First-principles data

AlAsO4 (Cmcm, #63) / HSE06 hybrid DFT / formation energy: -2.05 eV per atom; vs experiment: AlAsO4 (P3121): formation enthalpy = -1431.1 kJ/mol (298.15 K)
Mn2EuAs2 (P-3m1, #164) / SOGGA (remark: not the ground state) / magnetic moment: 2.24 μB per atom
Ca2SeTe (P4/mmm) / WC / theoretical band gap: 1.65 eV
L12 PtFe3 (Pm-3m, #221), +3% biaxial strain in the (111) plane / HSE06 hybrid DFT / theoretical band gap: 0.00 eV
CuAl3P2Se2 (P-4m2) / r2SCAN meta-GGA / formation energy: -0.75 eV per atom
ordered Ga0.25Al0.75As0.25Sb0.75 (Amm2, #38), at 1 GPa / N12 / volume: 26.6 Å³ per atom
V2ScYO8 (I-4m2, #119) / HSE06+BSE / binding energy of the lowest direct exciton: 0.812 eV / refractive index at 589 nm with excitons: 2.234
AlB2PAs2 (Imm2), at 15 GPa / PBEsol+D3 / theoretical band gap: 0.21 eV
GaMn2W (Fm-3m, #225) / HSE12 / volume: 15.2 Å³ per atom
AgSbO3 (C2/m) / HSE06 hybrid DFT / formation energy: -1.02 eV per atom
GaAl3N4 (P3m1) / DD-r2SCANH / theoretical smallest direct gap: 5.474 eV; vs experiment: Al0.75Ga0.25N (alloy, wurtzite, P63mc): band gap = 5.25 eV (film, 300 K, deep-UV photoluminescence)
AlCd2AgS4 (I-42m, #121) / DFT (PBEsol) (remark: without LO-TO splitting) / highest zone-center phonon: 422 cm⁻¹
Bi2Ag2SeSF4 (Amm2, #38) / GW (G0W0 from r2SCAN) / theoretical band gap: 3.44 eV
AcSCl (F-43m), -1% biaxial strain in the (111) plane / r2SCAN meta-GGA / static dielectric constant: 11.7
In3As2 (R-3m, #166) / HSE06 hybrid DFT (remark: without LO-TO splitting) / highest zone-center phonon: 152 cm⁻¹
t-ZrO2, at 10 GPa / DFT (PBEsol) (remark: without LO-TO splitting) / highest zone-center phonon: 686 cm⁻¹; vs experiment: ZrO2 (tetragonal, P42/nmc) at ambient pressure: highest zone-centre phonon = 648 cm⁻¹ (powder, Raman spectroscopy)
Ga4ZrLu3La2 (C222, #21) / OFR2 / density of states within about 0.4 eV of the Fermi level: 0.907 states/eV per atom
ordered Cd0.75Zn0.25Se (P-4m2, #115) / Stillinger-Weber (force field) / elastic constant C44: 32.76 GPa / Poisson's ratio (Hill average): 0.273 / longitudinal speed of sound in a polycrystal: 4.132 km/s / transverse speed of sound in a polycrystal: 2.309 km/s / elastic Debye temperature: 257.2 K
Ba2N2Cl (C2/c) / HSE06 hybrid DFT / theoretical band gap: 0.00 eV
ordered Sc0.25In0.5Al0.25N (R-3m, #166) / SCAN (remark: doubtful: it includes the strain energy of another functional's geometry) / formation energy: -0.77 eV per atom
HfTiGeSi3 (C2) / r2SCAN meta-GGA / electron-phonon coupling constant λ: 0.359 / electrons' mean free path at 300 K: 10.57 nm
LuB6 (Pm-3m, #221) / HSE06 hybrid DFT / density of states within about 0.2 eV of the Fermi level: 0.101 states/eV per atom
ordered CaAuAs0.5P0.5 (P3m1, #156), +1.8% shear strain between [0001] and [11-20] / SG4 / energy relative to the unstrained cell: 0.642 meV/atom / shear stress: 0.544 GPa
AlPOS3 (P1, #1) / MACE-MPA-0 (machine-learned potential) (remark: without LO-TO splitting) / highest zone-center phonon: 951 cm⁻¹